Computed values

compound  symmetry  system  experiment  method  remark  result
Sn$_2$Bi$_2$STe$_4$  R3m  -  -  MN15  -  calculated energy gap 1.58 eV
CaY$_2$SnN  P4/mmm  -  -  DFT-r2SCAN  -  bulk resistivity at room temperature 37.2 μΩ-cm
Au2Se2BrCl  P1  -  -  HSE06+D3(BJ)  -  calculated energy gap 1.08 eV
Na$_2$ZnGeSeS$_3$  Cm  -  -  DFT-PBEsol  without LO-TO splitting  highest-frequency Γ mode without LO–TO splitting 377 cm-1
Zr$_2$Ni$_2$Sn  Cmmm  ε$_{biax}$ = +1.5% in the (010) plane  -  DFT-PBEsol  -  D(E) averaged from about 0.2 eV below to about 0.2 eV above E$_F$ 0.667 states/eV per atom; strain-induced change in total energy 5.531 meV atom⁻¹; average of the two in-plane principal stresses (tension taken as positive) 3.319 GPa
RbHgInBr$_6$  P312  -  -  r2SCAN+D3(BJ)-ATM  doubtful  m$_h$* (harmonic average over directions) 2.972 mₑ
CdAl4As4S  R3m  -  -  SevenNet-l3i5 (machine-learned potential)  -  arithmetic mean of the Voigt and Reuss shear moduli 27.29 GPa; modulus of elasticity (Hill average) 71.41 GPa; C11 103.0 GPa; C12 43.05 GPa; C13 38.55 GPa; C33 112.8 GPa
HfNbSi$_2$C$_4$  P3m1  -  -  DFT-PBEsol  -  V/N 12.5 Å3/atom
Mg$_3$Mn$_3$Se$_4$Te$_2$  P3m1  -  -  DFT-r2SCAN  not the ground state; without LO-TO splitting  highest-frequency Γ mode without LO–TO splitting 308 cm-1
Ag$_4$C$_2$S$_5$O  P1  -  -  DFT-HSE06  doubtful: it includes the strain energy of another functional's geometry  mixing enthalpy with respect to P21/m Ag$_2$CO$_3$ and P21/m Ag$_2$CS$_3$ -14.90 meV atom⁻¹
Na2Ca2AsP  P-4m2  -  -  DFT-PBEsol  doubtful  m$_h$* (harmonic average over directions) 2.369 mₑ
TlSe-type InGaTe2  I4/mcm  +1% biaxial strain in the (110) plane  -  PET-MAD-S 1.6 (machine-learned potential)  -  lowest zone-center optical phonon frequency (negative if imaginary) -31.16 cm-1
Ba$_2$Lu$_2$O$_5$  P4/mmm  ε$_{biax}$ = +1.5% in the (001) plane  -  DFT-HSE06  -  calculated energy gap 3.43 eV
Ti$_2$Ni  I4/mmm  +2.4% biaxial strain in (001), no Poisson relaxation  -  DFT-HSE06  -  lowest zone-center optical phonon frequency (negative if imaginary) 151.5 cm-1
Ca$_2$TeCl$_2$  P$\bar{3}$m1  same cell size and shape as Sr$_2$TeCl$_2$  -  GLLB-SC  -  calculated energy gap 5.32 eV
Rh$_3$CuAl$_4$  P4/mmm  -  -  DFT-PBEsol  -  D(E) averaged from about 0.2 eV below to about 0.2 eV above E$_F$ 0.227 states/eV per atom
CaPd2AsP3  Imm2  +2.4% biaxial strain in the (001) plane  -  DFT-HSE06  -  V/N 20.4 Å3/atom
Be$_3$ZnTe$_4$  P$\bar{4}$3m  -  -  SCAN+rVV10  -  V/N 23.7 Å3/atom
MgSrCu$_2$  P6$_3$/mmc  -  -  PET-OMAD-S (machine-learned potential)  -  V/N 22.3 Å3/atom
Ca3EuSn8  P-3m1  -  -  HISS  -  V/N 30.9 Å3/atom
SiGe  P63mc  +1% biaxial strain in the (10-10) plane  Si0.5Ge0.5 (diamond-type random alloy, Fd-3m): highest zone-centre phonon 490 cm⁻¹ (film, 300 K, Raman scattering)  DFT-r2SCAN  without LO-TO splitting  highest-frequency Γ mode without LO–TO splitting 410 cm-1
TiIrCu2  P4/mmm  -  -  HSE12s  -  D(E) averaged from about 0.2 eV below to about 0.2 eV above E$_F$ 0.602 states/eV per atom; Fermi-surface average of v$_F$ 3.476 10⁵ m/s
KBiO2  C2/c  -  -  DFT-r2SCAN  -  mean clamped-ion dielectric constant 3.943; n$_∞$ (orientational average) 1.986
BaTiV$_2$O$_8$  C2/m  -  -  SevenNet-l3i5+D3(BJ) (machine-learned potential)  -  arithmetic mean of the Voigt and Reuss shear moduli 27.69 GPa; modulus of elasticity (Hill average) 69.66 GPa; Poisson's ratio ν$_H$ in the Hill approximation 0.258; longitudinal sound velocity v$_l$ (polycrystalline) 4.796 km/s; transverse acoustic velocity v$_T$ in polycrystalline form 2.741 km/s; Debye temperature derived from elastic moduli 363.0 K
TaZr$_2$  Cmmm  -  -  DFT-r2SCAN  -  E$_f$ 0.21 eV per atom
In$_2$Ga$_2$BAs$_5$  I$\bar{4}$m2  -  -  DFT-r2SCAN  without LO-TO splitting  highest-frequency Γ mode without LO–TO splitting 550 cm-1
LaRhSiN  P4/nmm  -  -  DFT-PBEsol  -  V/N 16.1 Å3/atom
ordered MgSb$_{1.25}$As$_{0.75}$  P1  -  -  DFT-HSE06  -  calculated energy gap 1.35 eV
Y2S2Se  Immm  -  -  GLLB-SC  -  calculated smallest direct gap 4.019 eV
W$_2$GaC  P6$_3$/mmc  -  -  DFT-r2SCAN  -  lowest zone-center optical phonon frequency (negative if imaginary) 59.90 cm-1
Ti$_3$Mo$_2$  R$\bar{3}$m  +2% biaxial strain in (0001), no Poisson relaxation  -  EAM (force field)  -  lowest zone-center optical phonon frequency (negative if imaginary) 160.9 cm-1
ZnSiO3  R3c  -  -  DFT-r2SCAN  -  m$_h$* (harmonic average over directions) 1.984 mₑ